Calculated properties

orthorhombic HfO4Sn in Cmmm, #65
functional: rSCAN
calculated smallest direct gap: 3.098 eV

monoclinic O2Si in Cc, #9
functional: PBEsol+D3(BJ)
calculated smallest direct gap: 5.809 eV
expt.: O2Si (P42/mnm): optical gap 8.75 eV (single crystal, 290 K, optical absorption threshold)

monoclinic AlB2InN4 in Pm, #6, +3% biaxial (010) strain at constant perpendicular cell length
functional: PBE
calculated smallest direct gap: 0.242 eV

CuPt-type In0.5Ga0.5As, +1% (0001) biaxial strain
functional: HSE06
calculated smallest direct gap: 0.202 eV
expt.: unstrained In0.5Ga0.5As (alloy, F-43m): band gap 0.75 eV